Relaxed structures from a DFT study of Re on Li's site in LiNbO3 (R3c)

They can include metastable forms and reference structures, such as a clean host or a free molecule. Learned potentials proposed many of the starting structures, and made any amorphous part.

A periodic cell (Li15Nb16O48Re, charge +3, net moment 3 μB), relaxed in HSE06:
80
Lattice="-5.1376 -8.8986 0 -10.2753 0 0 -5.1376 -2.9662 -9.2559" pbc="T T T"
Re -5.135 -2.964 -9.087
Nb -17.834 -10.335 -8.585
Nb -12.946 -10.277 -8.582
Nb -15.447 -6.073 -8.579
Nb -10.274 -5.93 -8.525
O -9.376 -10.625 -7.764
O -14.781 -4.362 -7.763
O -6.659 -2.812 -7.76
O -12.21 -8.865 -7.66
O -9.252 -7.232 -7.663
O -11.916 -6.173 -7.668
O -6.771 -6.142 -7.667
O -9.66 -4.395 -7.663
O -11.845 -2.787 -7.662
O -14.477 -10.585 -7.647
O -17.333 -8.862 -7.641
O -14.426 -7.249 -7.64
Li -10.264 -8.878 -7.002
Li -12.827 -4.465 -7.009
Li -7.73 -4.452 -7.005
Li -15.409 -8.9 -6.838
Nb -12.832 -7.396 -6.198
Nb -7.725 -7.411 -6.198
Nb -10.268 -2.98 -6.199
Nb -5.136 -2.964 -6.117
O -16.033 -10.346 -5.357
O -13.85 -8.709 -5.356
O -8.728 -8.73 -5.357
O -13.473 -5.874 -5.354
O -10.936 -10.346 -5.329
O -16.361 -7.635 -5.348
O -11.201 -7.626 -5.317
O -8.342 -5.88 -5.325
O -11.283 -4.286 -5.324
O -6.115 -4.3 -5.32
O -8.629 -3.192 -5.349
O -13.767 -3.146 -5.321
Li -12.892 -10.375 -4.669
Li -17.949 -10.332 -4.683
Li -15.382 -5.977 -4.678
Li -10.27 -5.928 -4.705
Nb -15.409 -8.895 -3.909
Nb -10.303 -8.869 -3.911
Nb -7.71 -4.486 -3.913
Nb -12.801 -4.432 -3.913
O -6.778 -9.127 -3.054
O -11.903 -9.101 -3.008
O -14.784 -7.366 -3.047
O -9.637 -7.366 -3.011
O -11.837 -5.765 -3.009
O -6.726 -5.757 -2.995
O -9.351 -4.67 -3.014
O -4.196 -4.668 -3.029
O -12.199 -2.942 -3
O -7.075 -2.93 -3.029
O -9.262 -1.31 -3.049
O -4.14 -1.303 -3.024
Li -12.872 -7.426 -2.394
Li -7.676 -7.443 -2.391
Li -10.264 -2.929 -2.388
Li -5.137 -2.961 -2.332
Nb -10.274 -5.925 -1.671
Nb -5.064 -5.862 -1.655
Nb -7.688 -1.574 -1.655
Nb -2.66 -1.45 -1.653
O -13.596 -8.895 -0.718
O -8.345 -8.837 -0.739
O -11.279 -7.254 -0.727
O -6.048 -7.327 -0.717
O -13.762 -6.147 -0.726
O -8.633 -6.135 -0.717
O -10.918 -4.401 -0.724
O -5.755 -4.42 -0.72
O -8.723 -2.806 -0.737
O -3.573 -2.771 -0.721
O -6.094 -1.705 -0.715
O -11.183 -1.573 -0.714
Li -7.65 -4.407 -0.025
Li -2.628 -4.416 -0.018
Li -5.128 -0.064 -0.023

A periodic cell (Li15Nb16O48Re, charge +2, net moment 2 μB), relaxed in HSE06:
80
Lattice="-5.1376 -8.8986 0 -10.2753 0 0 -5.1376 -2.9662 -9.2559" pbc="T T T"
Re -5.145 -2.97 -8.888
Nb -17.828 -10.319 -8.574
Nb -12.97 -10.283 -8.57
Nb -15.436 -6.084 -8.569
Nb -10.277 -5.932 -8.516
O -9.327 -10.509 -7.708
O -9.253 -7.231 -7.651
O -11.918 -6.181 -7.656
O -6.768 -6.149 -7.658
O -14.709 -4.472 -7.699
O -11.849 -2.785 -7.652
O -6.799 -2.832 -7.7
O -14.518 -10.566 -7.643
O -12.218 -8.874 -7.648
O -17.301 -8.846 -7.639
O -14.427 -7.292 -7.644
O -9.668 -4.398 -7.65
Li -10.278 -8.858 -6.959
Li -12.793 -4.463 -6.964
Li -7.746 -4.479 -6.958
Li -15.413 -8.9 -6.824
Nb -12.841 -7.409 -6.187
Nb -7.719 -7.41 -6.187
Nb -10.28 -2.973 -6.187
Nb -5.143 -2.966 -6.227
O -16.05 -10.344 -5.331
O -10.919 -10.338 -5.337
O -13.856 -8.725 -5.334
O -8.716 -8.725 -5.338
O -16.356 -7.631 -5.324
O -11.21 -7.631 -5.317
O -13.482 -5.899 -5.332
O -8.345 -5.886 -5.328
O -11.292 -4.285 -5.33
O -6.147 -4.29 -5.327
O -13.778 -3.178 -5.322
O -8.652 -3.182 -5.323
Li -12.875 -10.383 -4.652
Li -7.703 -10.349 -4.657
Li -15.392 -5.952 -4.655
Li -10.275 -5.929 -4.684
Nb -15.415 -8.896 -3.888
Nb -10.313 -8.921 -3.916
Nb -7.661 -4.467 -3.915
Nb -12.849 -4.4 -3.917
O -11.922 -9.116 -2.994
O -6.782 -9.121 -3.027
O -14.781 -7.375 -3.02
O -9.661 -7.387 -3.023
O -6.717 -5.772 -2.981
O -11.843 -5.745 -3.024
O -9.336 -4.689 -3.03
O -4.201 -4.677 -3.008
O -12.199 -2.932 -2.984
O -7.082 -2.935 -3.003
O -9.273 -1.315 -3.025
O -4.137 -1.306 -3.009
Li -12.854 -7.384 -2.406
Li -7.723 -7.446 -2.396
Li -10.241 -2.966 -2.393
Li -5.137 -2.965 -2.312
Nb -10.28 -5.922 -1.706
Nb -5.09 -5.904 -1.609
Nb -7.718 -1.535 -1.609
Nb -2.624 -1.45 -1.61
O -8.367 -8.835 -0.739
O -11.294 -7.252 -0.746
O -8.642 -6.151 -0.732
O -13.753 -6.142 -0.727
O -10.917 -4.404 -0.737
O -5.759 -4.427 -0.703
O -8.734 -2.827 -0.746
O -3.579 -2.772 -0.709
O -6.106 -1.705 -0.696
O -13.614 -8.921 -0.634
O -6.031 -7.331 -0.64
O -11.202 -1.556 -0.641
Li -7.663 -4.415 -0.022
Li -2.619 -4.415 -0.02
Li -5.143 -0.055 -0.016

A periodic cell (Li15Nb16O48Re, charge +1, net moment 1 μB), relaxed in HSE06 with forces of up to 0.28 eV/Å left:
80
Lattice="-5.1376 -8.8986 0 -10.2753 0 0 -5.1376 -2.9662 -9.2559" pbc="T T T"
Re -10.293 -11.705 -8.915
Nb -18.133 -10.467 -8.629
Nb -12.661 -10.396 -8.622
Nb -15.418 -5.994 -8.566
Nb -10.284 -5.921 -8.55
O -14.434 -10.664 -7.667
O -12.167 -8.896 -7.662
O -17.444 -8.838 -7.667
O -14.408 -7.228 -7.655
O -11.922 -6.178 -7.686
O -6.743 -6.122 -7.662
O -9.677 -4.411 -7.671
O -14.705 -4.337 -7.718
O -11.934 -2.764 -7.684
O -9.291 -7.203 -7.649
O -9.501 -10.444 -7.517
O -6.714 -2.94 -7.537
Li -15.427 -8.949 -7.06
Li -12.785 -4.457 -6.969
Li -10.297 -8.78 -6.887
Li -7.772 -4.536 -6.942
Nb -7.678 -7.516 -6.279
Nb -10.209 -2.862 -6.319
Nb -12.837 -7.411 -6.218
Nb -5.169 -2.962 -6.067
O -16.047 -10.318 -5.383
O -13.833 -8.73 -5.374
O -16.337 -7.636 -5.366
O -13.452 -5.892 -5.358
O -8.306 -5.889 -5.358
O -11.291 -4.254 -5.373
O -8.733 -8.708 -5.309
O -11.197 -7.638 -5.332
O -8.659 -3.204 -5.338
O -13.768 -3.134 -5.29
O -10.966 -10.373 -5.199
O -6.082 -4.33 -5.24
Li -17.958 -10.333 -4.67
Li -15.356 -5.975 -4.698
Li -10.248 -5.919 -4.748
Li -7.767 -1.509 -4.657
Nb -7.757 -4.538 -3.952
Nb -12.683 -4.404 -3.976
Nb -15.403 -8.882 -3.933
Nb -10.291 -8.861 -3.873
O -6.763 -9.115 -3.061
O -14.762 -7.348 -3.098
O -4.163 -4.639 -3.07
O -9.268 -1.315 -3.082
O -11.908 -9.064 -2.982
O -9.64 -7.357 -2.978
O -6.728 -5.771 -2.989
O -11.828 -5.742 -3.021
O -9.348 -4.676 -3.015
O -12.153 -2.916 -2.988
O -7.105 -2.932 -3.04
O -4.119 -1.278 -2.993
Li -12.863 -7.386 -2.38
Li -7.68 -7.435 -2.38
Li -10.214 -2.969 -2.384
Li -5.127 -2.929 -2.405
Nb -5.044 -5.767 -1.754
Nb -7.679 -1.577 -1.685
Nb -10.264 -5.954 -1.563
Nb -2.586 -1.464 -1.619
O -13.632 -8.881 -0.796
O -6.021 -7.262 -0.807
O -13.771 -6.123 -0.764
O -5.761 -4.374 -0.759
O -8.31 -8.828 -0.75
O -11.305 -7.201 -0.68
O -8.651 -6.144 -0.665
O -10.899 -4.341 -0.715
O -8.725 -2.795 -0.747
O -3.533 -2.773 -0.714
O -6.09 -1.672 -0.729
O -11.166 -1.481 -0.638
Li -10.256 -8.844 -0.013
Li -12.839 -4.486 -0.004
Li -7.68 -4.448 -0.026

A periodic cell (Li15Nb16O48Re), relaxed in HSE06:
80
Lattice="-5.1376 -8.8986 0 -10.2753 0 0 -5.1376 -2.9662 -9.2559" pbc="T T T"
Re -5.129 -2.952 -8.854
Nb -18.16 -10.506 -8.626
Nb -12.618 -10.456 -8.632
Nb -10.27 -5.921 -8.557
Nb -15.427 -5.707 -8.615
O -14.432 -10.678 -7.661
O -12.183 -8.941 -7.673
O -17.432 -8.837 -7.664
O -14.357 -7.154 -7.67
O -9.262 -7.197 -7.666
O -11.885 -6.172 -7.676
O -6.707 -6.071 -7.679
O -9.675 -4.413 -7.666
O -11.926 -2.759 -7.666
O -9.512 -10.426 -7.52
O -14.552 -4.327 -7.517
O -6.741 -3.014 -7.522
Li -15.397 -8.885 -7.16
Li -10.321 -8.761 -6.907
Li -12.697 -4.464 -6.916
Li -7.79 -4.548 -6.914
Nb -7.65 -7.519 -6.312
Nb -12.955 -7.392 -6.299
Nb -10.202 -2.843 -6.316
Nb -5.132 -2.958 -6.068
O -16.062 -10.317 -5.375
O -13.857 -8.738 -5.387
O -16.326 -7.615 -5.369
O -11.22 -7.649 -5.367
O -8.299 -5.872 -5.37
O -11.3 -4.251 -5.368
O -8.721 -8.681 -5.331
O -13.444 -5.89 -5.33
O -8.665 -3.201 -5.324
O -10.975 -10.361 -5.218
O -6.07 -4.309 -5.207
O -13.766 -3.091 -5.205
Li -10.266 -5.93 -4.752
Li -7.697 -10.301 -4.671
Li -15.352 -5.955 -4.673
Li -7.76 -1.504 -4.681
Nb -10.35 -8.794 -3.954
Nb -7.753 -4.564 -3.961
Nb -12.691 -4.411 -3.962
Nb -15.407 -8.884 -3.932
O -6.784 -9.098 -3.09
O -14.754 -7.364 -3.086
O -9.274 -1.319 -3.087
O -11.933 -9.062 -2.988
O -9.662 -7.354 -3.012
O -6.729 -5.793 -2.978
O -11.821 -5.737 -3.002
O -9.334 -4.681 -3.006
O -4.163 -4.677 -3.036
O -12.149 -2.923 -2.975
O -7.097 -2.939 -3.035
O -4.136 -1.258 -3.031
Li -12.847 -7.37 -2.366
Li -7.729 -7.434 -2.375
Li -10.226 -2.975 -2.359
Li -5.128 -2.954 -2.444
Nb -5.061 -5.815 -1.717
Nb -7.658 -1.583 -1.715
Nb -2.674 -1.458 -1.7
Nb -10.273 -5.926 -1.516
O -13.628 -8.929 -0.755
O -8.332 -8.839 -0.752
O -5.978 -7.336 -0.761
O -8.73 -2.783 -0.762
O -11.315 -7.222 -0.678
O -13.771 -6.15 -0.746
O -8.631 -6.186 -0.675
O -10.872 -4.372 -0.685
O -5.778 -4.412 -0.743
O -3.56 -2.787 -0.749
O -6.08 -1.678 -0.739
O -11.2 -1.497 -0.747
Li -10.261 -8.825 -0.009
Li -12.785 -4.483 -0.01
Li -7.762 -4.458 -0.001

A periodic cell (Li15Nb16O48Re, charge +6), relaxed in DD-RSH-CAM with forces of up to 0.53 eV/Å left:
80
Lattice="-5.1376 -8.8986 0 -10.2753 0 0 -5.1376 -2.9662 -9.2559" pbc="T T T"
Re -5.125 -2.968 -9.11
Nb -17.79 -10.278 -8.561
Nb -13.007 -10.278 -8.554
Nb -15.412 -6.14 -8.558
Nb -10.266 -5.931 -8.51
O -9.381 -10.73 -7.771
O -14.857 -4.299 -7.769
O -6.557 -2.772 -7.763
O -12.225 -8.902 -7.656
O -11.893 -6.214 -7.652
O -6.72 -6.136 -7.659
O -11.855 -2.752 -7.661
O -14.487 -10.587 -7.596
O -17.318 -8.846 -7.599
O -14.405 -7.264 -7.596
O -9.217 -7.203 -7.648
O -9.692 -4.392 -7.647
Li -10.294 -8.839 -7.023
Li -12.772 -4.455 -7.027
Li -7.737 -4.499 -7.03
Li -15.4 -8.901 -6.767
Nb -12.849 -7.379 -6.186
Nb -7.722 -7.443 -6.188
Nb -10.236 -2.972 -6.187
Nb -5.131 -2.966 -6.035
O -15.992 -10.357 -5.326
O -10.932 -10.345 -5.287
O -13.855 -8.681 -5.329
O -8.735 -8.705 -5.33
O -16.375 -7.667 -5.321
O -11.204 -7.641 -5.293
O -13.438 -5.875 -5.325
O -8.319 -5.886 -5.296
O -11.282 -4.276 -5.3
O -6.106 -4.302 -5.278
O -8.636 -3.222 -5.325
O -13.759 -3.148 -5.284
Li -12.932 -10.384 -4.759
Li -17.926 -10.299 -4.752
Li -15.358 -6.011 -4.753
Li -10.268 -5.935 -4.745
Nb -15.401 -8.896 -3.888
Nb -10.394 -8.815 -3.936
Nb -7.709 -4.599 -3.938
Nb -12.698 -4.381 -3.936
O -6.761 -9.15 -3.021
O -14.8 -7.363 -3.017
O -9.681 -7.375 -2.986
O -11.81 -5.716 -2.983
O -9.309 -4.708 -2.982
O -4.153 -4.624 -3.002
O -7.047 -2.982 -3.007
O -12.179 -2.924 -2.952
O -9.237 -1.296 -3.022
O -4.184 -1.294 -3.002
O -11.916 -9.095 -2.95
O -6.704 -5.777 -2.948
Li -7.719 -7.451 -2.471
Li -12.849 -7.379 -2.464
Li -10.226 -2.968 -2.471
Li -5.126 -2.966 -2.31
Nb -4.946 -5.758 -1.767
Nb -7.641 -1.731 -1.769
Nb -2.803 -1.409 -1.765
Nb -10.263 -5.932 -1.67
O -8.292 -8.837 -0.714
O -11.307 -7.233 -0.707
O -13.771 -6.192 -0.706
O -8.627 -6.184 -0.698
O -5.706 -4.458 -0.707
O -10.872 -4.386 -0.701
O -8.744 -2.764 -0.712
O -3.56 -2.723 -0.714
O -6.132 -1.733 -0.707
O -13.825 -8.912 -0.629
O -5.909 -7.527 -0.618
O -11.07 -1.362 -0.618
Li -7.583 -4.433 -0.017
Li -2.636 -4.362 -0.028
Li -5.176 -0.105 -0.025

A periodic cell (Li15Nb16O48Re, charge +5, net moment 1 μB), relaxed in DD-RSH-CAM with forces of up to 0.13 eV/Å left:
80
Lattice="-5.1376 -8.8986 0 -10.2753 0 0 -5.1376 -2.9662 -9.2559" pbc="T T T"
Re -5.126 -2.933 -9.12
Nb -17.792 -10.316 -8.592
Nb -15.465 -6.102 -8.591
Nb -13.016 -10.296 -8.534
Nb -10.278 -5.931 -8.517
O -9.373 -10.711 -7.802
O -14.885 -4.288 -7.8
O -6.636 -2.791 -7.77
O -12.241 -8.892 -7.667
O -9.239 -7.209 -7.657
O -11.9 -6.201 -7.659
O -6.761 -6.153 -7.666
O -9.694 -4.392 -7.663
O -11.854 -2.772 -7.665
O -14.517 -10.576 -7.608
O -17.353 -8.863 -7.632
O -14.423 -7.205 -7.62
Li -10.29 -8.85 -7.01
Li -12.816 -4.463 -7.041
Li -7.743 -4.474 -7.038
Li -15.424 -8.874 -6.808
Nb -12.848 -7.384 -6.197
Nb -7.735 -7.431 -6.2
Nb -10.256 -2.971 -6.197
Nb -5.149 -2.972 -6.082
O -13.869 -8.681 -5.355
O -16.383 -7.666 -5.35
O -16.013 -10.362 -5.335
O -10.93 -10.353 -5.303
O -8.747 -8.709 -5.35
O -11.221 -7.649 -5.306
O -13.447 -5.872 -5.337
O -8.323 -5.89 -5.302
O -11.282 -4.286 -5.315
O -6.117 -4.299 -5.294
O -13.78 -3.157 -5.32
O -8.648 -3.22 -5.343
Li -15.373 -6.011 -4.774
Li -12.92 -10.377 -4.708
Li -17.952 -10.31 -4.717
Li -10.266 -5.955 -4.744
Nb -12.71 -4.398 -3.954
Nb -15.409 -8.895 -3.913
Nb -10.352 -8.85 -3.921
Nb -7.714 -4.553 -3.93
O -9.246 -1.289 -3.051
O -11.902 -9.106 -2.974
O -6.76 -9.128 -3.043
O -9.681 -7.36 -3.01
O -14.811 -7.35 -3.048
O -6.717 -5.761 -2.956
O -11.829 -5.722 -2.996
O -9.326 -4.697 -2.992
O -4.17 -4.608 -3.02
O -7.085 -2.953 -3.029
O -12.194 -2.927 -2.991
O -4.13 -1.262 -2.997
Li -7.724 -7.451 -2.465
Li -12.863 -7.41 -2.455
Li -10.255 -2.921 -2.416
Li -5.128 -2.907 -2.33
Nb -4.958 -5.747 -1.782
Nb -10.257 -5.93 -1.677
Nb -7.675 -1.68 -1.718
Nb -2.706 -1.428 -1.694
O -13.733 -8.951 -0.663
O -8.304 -8.832 -0.719
O -11.298 -7.247 -0.731
O -13.778 -6.195 -0.738
O -8.637 -6.189 -0.709
O -5.718 -4.459 -0.708
O -10.897 -4.396 -0.717
O -8.727 -2.8 -0.723
O -3.559 -2.73 -0.717
O -6.12 -1.74 -0.721
O -11.099 -1.475 -0.686
O -5.935 -7.523 -0.64
Li -5.154 -0.109 -0.056
Li -7.62 -4.433 -0.025
Li -2.646 -4.404 -0.018

A periodic cell (Li15Nb16O48Re, charge +4, net moment 2 μB), relaxed in DD-RSH-CAM:
80
Lattice="-5.1376 -8.8986 0 -10.2753 0 0 -5.1376 -2.9662 -9.2559" pbc="T T T"
Re -5.182 -2.928 -9.112
Nb -17.802 -10.35 -8.614
Nb -12.988 -10.273 -8.559
Nb -15.439 -6.075 -8.567
Nb -10.279 -5.931 -8.517
O -9.39 -10.736 -7.801
O -14.827 -4.332 -7.781
O -6.665 -2.784 -7.765
O -12.232 -8.874 -7.662
O -9.248 -7.209 -7.654
O -11.902 -6.192 -7.66
O -6.756 -6.167 -7.667
O -9.687 -4.394 -7.662
O -11.843 -2.78 -7.661
O -14.492 -10.586 -7.627
O -17.385 -8.889 -7.637
O -14.418 -7.22 -7.619
Li -10.276 -8.871 -7.01
Li -12.831 -4.462 -7.039
Li -7.743 -4.471 -7.022
Li -15.432 -8.892 -6.824
Nb -12.84 -7.391 -6.193
Nb -7.733 -7.418 -6.197
Nb -10.26 -2.978 -6.196
Nb -5.137 -2.98 -6.095
O -13.857 -8.689 -5.352
O -8.743 -8.715 -5.35
O -16.376 -7.666 -5.356
O -16.012 -10.357 -5.348
O -10.914 -10.359 -5.321
O -11.213 -7.643 -5.308
O -13.447 -5.877 -5.338
O -8.317 -5.893 -5.31
O -11.285 -4.275 -5.306
O -6.12 -4.298 -5.3
O -13.777 -3.161 -5.312
O -8.647 -3.217 -5.344
Li -12.899 -10.383 -4.672
Li -17.945 -10.317 -4.729
Li -15.375 -6.003 -4.725
Li -10.254 -5.935 -4.725
Nb -15.408 -8.894 -3.913
Nb -10.327 -8.847 -3.923
Nb -7.698 -4.502 -3.906
Nb -12.746 -4.414 -3.928
O -14.806 -7.357 -3.056
O -11.892 -9.119 -3.005
O -6.763 -9.136 -3.048
O -9.671 -7.369 -3.005
O -11.832 -5.736 -2.992
O -6.72 -5.749 -2.964
O -9.338 -4.699 -3.004
O -4.176 -4.652 -3.022
O -12.198 -2.939 -2.98
O -7.111 -2.939 -3.02
O -9.257 -1.29 -3.049
O -4.132 -1.277 -2.998
Li -12.873 -7.439 -2.423
Li -7.7 -7.444 -2.439
Li -10.242 -2.929 -2.407
Li -5.165 -2.928 -2.33
Nb -10.262 -5.907 -1.674
Nb -4.995 -5.796 -1.721
Nb -7.704 -1.582 -1.652
Nb -2.704 -1.433 -1.691
O -13.632 -8.898 -0.722
O -8.306 -8.827 -0.735
O -5.964 -7.397 -0.673
O -11.282 -7.243 -0.724
O -13.773 -6.163 -0.724
O -8.638 -6.162 -0.714
O -10.888 -4.39 -0.715
O -5.721 -4.434 -0.713
O -8.729 -2.794 -0.728
O -3.558 -2.731 -0.707
O -6.116 -1.727 -0.716
O -11.127 -1.487 -0.665
Li -7.627 -4.41 -0.041
Li -2.626 -4.408 -0.008
Li -5.128 -0.092 -0.039

A periodic cell (Li15Nb16O48Re, charge +3, net moment 3 μB), relaxed in DD-RSH-CAM:
80
Lattice="-5.1376 -8.8986 0 -10.2753 0 0 -5.1376 -2.9662 -9.2559" pbc="T T T"
Re -5.136 -2.964 -9.089
Nb -17.834 -10.334 -8.586
Nb -12.948 -10.277 -8.583
Nb -15.446 -6.074 -8.581
Nb -10.274 -5.93 -8.525
O -9.367 -10.644 -7.77
O -14.802 -4.361 -7.77
O -6.647 -2.794 -7.767
O -12.233 -8.868 -7.66
O -9.245 -7.21 -7.66
O -11.9 -6.189 -7.665
O -6.756 -6.16 -7.667
O -9.682 -4.4 -7.661
O -11.837 -2.766 -7.662
O -14.46 -10.603 -7.643
O -17.358 -8.868 -7.639
O -14.418 -7.224 -7.637
Li -10.265 -8.876 -7.011
Li -12.825 -4.464 -7.018
Li -7.732 -4.454 -7.015
Li -15.409 -8.9 -6.841
Nb -12.832 -7.397 -6.197
Nb -7.725 -7.411 -6.198
Nb -10.268 -2.98 -6.198
Nb -5.136 -2.964 -6.113
O -16.012 -10.349 -5.356
O -13.858 -8.69 -5.355
O -8.735 -8.708 -5.353
O -10.915 -10.351 -5.324
O -16.373 -7.651 -5.348
O -11.215 -7.642 -5.314
O -13.451 -5.879 -5.35
O -8.321 -5.885 -5.321
O -11.29 -4.265 -5.32
O -6.122 -4.279 -5.317
O -13.782 -3.162 -5.317
O -8.644 -3.209 -5.346
Li -12.895 -10.376 -4.675
Li -17.949 -10.33 -4.69
Li -15.379 -5.979 -4.686
Li -10.27 -5.928 -4.714
Nb -15.41 -8.895 -3.91
Nb -10.304 -8.869 -3.907
Nb -7.71 -4.487 -3.909
Nb -12.8 -4.432 -3.909
O -6.765 -9.139 -3.054
O -11.891 -9.116 -3.005
O -14.803 -7.371 -3.047
O -9.66 -7.369 -3.006
O -11.827 -5.744 -3.005
O -6.718 -5.739 -2.993
O -9.338 -4.688 -3.009
O -4.181 -4.687 -3.024
O -12.219 -2.945 -2.998
O -7.1 -2.933 -3.024
O -9.257 -1.292 -3.049
O -4.131 -1.28 -3.019
Li -12.873 -7.426 -2.404
Li -7.675 -7.443 -2.402
Li -10.265 -2.927 -2.399
Li -5.138 -2.96 -2.337
Nb -10.273 -5.925 -1.67
Nb -5.062 -5.868 -1.652
Nb -7.694 -1.573 -1.652
Nb -2.656 -1.446 -1.651
O -13.589 -8.902 -0.713
O -8.329 -8.84 -0.739
O -6.045 -7.318 -0.712
O -11.288 -7.233 -0.723
O -13.772 -6.16 -0.727
O -8.646 -6.154 -0.714
O -10.896 -4.403 -0.721
O -5.732 -4.427 -0.717
O -8.73 -2.791 -0.738
O -3.578 -2.747 -0.718
O -6.111 -1.721 -0.713
O -11.192 -1.575 -0.709
Li -7.645 -4.406 -0.032
Li -2.631 -4.413 -0.025
Li -5.13 -0.068 -0.03

A periodic cell (Li15Nb16O48Re, charge +2, net moment 2 μB), relaxed in DD-RSH-CAM:
80
Lattice="-5.1376 -8.8986 0 -10.2753 0 0 -5.1376 -2.9662 -9.2559" pbc="T T T"
Re -5.144 -2.969 -8.893
Nb -17.829 -10.318 -8.574
Nb -12.972 -10.283 -8.571
Nb -15.435 -6.087 -8.57
Nb -10.277 -5.932 -8.516
O -9.317 -10.529 -7.713
O -11.903 -6.196 -7.653
O -6.754 -6.168 -7.657
O -14.733 -4.47 -7.706
O -11.84 -2.764 -7.653
O -6.785 -2.813 -7.707
O -14.503 -10.582 -7.64
O -17.322 -8.852 -7.636
O -12.241 -8.877 -7.649
O -14.421 -7.271 -7.64
O -9.246 -7.211 -7.649
O -9.689 -4.403 -7.648
Li -10.277 -8.858 -6.968
Li -12.794 -4.462 -6.974
Li -7.746 -4.477 -6.968
Li -15.413 -8.9 -6.827
Nb -12.841 -7.409 -6.186
Nb -7.718 -7.411 -6.187
Nb -10.28 -2.972 -6.186
Nb -5.143 -2.966 -6.222
O -16.03 -10.348 -5.329
O -10.898 -10.343 -5.335
O -13.863 -8.705 -5.332
O -8.723 -8.705 -5.335
O -16.368 -7.648 -5.322
O -11.224 -7.649 -5.315
O -13.461 -5.904 -5.329
O -8.323 -5.89 -5.326
O -11.301 -4.264 -5.327
O -6.155 -4.268 -5.326
O -13.793 -3.195 -5.321
O -8.666 -3.199 -5.322
Li -12.877 -10.383 -4.657
Li -7.702 -10.346 -4.664
Li -15.39 -5.953 -4.662
Li -10.275 -5.928 -4.692
Nb -15.415 -8.897 -3.887
Nb -10.312 -8.921 -3.912
Nb -7.664 -4.467 -3.912
Nb -12.849 -4.402 -3.913
O -11.908 -9.132 -2.992
O -6.769 -9.135 -3.025
O -14.8 -7.379 -3.019
O -9.683 -7.389 -3.02
O -6.709 -5.752 -2.98
O -11.834 -5.726 -3.02
O -9.324 -4.706 -3.026
O -4.187 -4.694 -3.005
O -12.221 -2.936 -2.983
O -7.105 -2.939 -3.001
O -9.267 -1.296 -3.023
O -4.129 -1.284 -3.006
Li -12.853 -7.383 -2.416
Li -7.724 -7.446 -2.406
Li -10.241 -2.965 -2.403
Li -5.137 -2.965 -2.317
Nb -10.279 -5.923 -1.704
Nb -5.088 -5.91 -1.606
Nb -7.723 -1.534 -1.606
Nb -2.62 -1.446 -1.606
O -8.351 -8.837 -0.738
O -11.302 -7.231 -0.742
O -13.763 -6.155 -0.727
O -8.655 -6.168 -0.729
O -10.895 -4.407 -0.734
O -5.736 -4.434 -0.701
O -8.74 -2.811 -0.744
O -3.584 -2.749 -0.706
O -6.122 -1.722 -0.694
O -13.6 -8.927 -0.63
O -6.033 -7.315 -0.635
O -11.214 -1.566 -0.635
Li -7.657 -4.413 -0.029
Li -2.623 -4.411 -0.027
Li -5.144 -0.06 -0.023

A periodic cell (Li15Nb16O48Re, charge +1, net moment 1 μB), relaxed in DD-RSH-CAM:
80
Lattice="-5.1376 -8.8986 0 -10.2753 0 0 -5.1376 -2.9662 -9.2559" pbc="T T T"
Re -10.292 -11.711 -8.925
Nb -18.124 -10.458 -8.629
Nb -12.675 -10.394 -8.623
Nb -15.414 -5.992 -8.572
Nb -10.284 -5.923 -8.549
O -14.43 -10.684 -7.662
O -12.185 -8.907 -7.663
O -17.466 -8.837 -7.663
O -14.4 -7.205 -7.654
O -11.908 -6.196 -7.685
O -6.725 -6.137 -7.663
O -9.701 -4.414 -7.668
O -14.728 -4.332 -7.726
O -11.935 -2.743 -7.686
O -9.283 -7.183 -7.647
O -9.491 -10.468 -7.528
O -6.703 -2.919 -7.543
Li -15.425 -8.95 -7.059
Li -12.788 -4.456 -6.977
Li -7.768 -4.534 -6.953
Li -10.292 -8.787 -6.901
Nb -7.683 -7.507 -6.274
Nb -10.207 -2.87 -6.312
Nb -12.835 -7.413 -6.218
Nb -5.171 -2.96 -6.064
O -16.024 -10.323 -5.383
O -13.839 -8.71 -5.371
O -16.352 -7.652 -5.365
O -13.431 -5.899 -5.357
O -8.286 -5.886 -5.357
O -11.306 -4.234 -5.367
O -8.736 -8.689 -5.313
O -11.205 -7.656 -5.335
O -13.785 -3.151 -5.287
O -8.671 -3.216 -5.338
O -10.946 -10.376 -5.198
O -6.091 -4.31 -5.238
Li -10.246 -5.918 -4.757
Li -17.957 -10.334 -4.677
Li -15.355 -5.973 -4.704
Li -7.764 -1.509 -4.659
Nb -12.693 -4.405 -3.97
Nb -15.403 -8.882 -3.93
Nb -10.288 -8.863 -3.872
Nb -7.75 -4.533 -3.945
O -6.751 -9.129 -3.061
O -14.782 -7.353 -3.095
O -4.158 -4.664 -3.061
O -9.261 -1.295 -3.081
O -11.892 -9.079 -2.981
O -9.659 -7.36 -2.975
O -6.722 -5.75 -2.988
O -11.821 -5.722 -3.021
O -9.334 -4.691 -3.015
O -12.175 -2.922 -2.987
O -7.127 -2.93 -3.036
O -4.111 -1.259 -2.991
Li -12.862 -7.389 -2.387
Li -7.675 -7.433 -2.385
Li -10.213 -2.972 -2.395
Li -5.127 -2.928 -2.41
Nb -5.045 -5.786 -1.744
Nb -7.691 -1.569 -1.679
Nb -10.263 -5.953 -1.565
Nb -2.58 -1.458 -1.618
O -13.607 -8.877 -0.785
O -6.034 -7.251 -0.79
O -13.78 -6.135 -0.764
O -5.734 -4.383 -0.758
O -8.294 -8.831 -0.749
O -11.309 -7.18 -0.68
O -8.666 -6.157 -0.665
O -10.876 -4.345 -0.711
O -8.729 -2.779 -0.75
O -3.538 -2.747 -0.712
O -6.11 -1.692 -0.728
O -11.178 -1.494 -0.637
Li -10.259 -8.843 -0.013
Li -12.837 -4.486 -0.007
Li -7.676 -4.45 -0.033
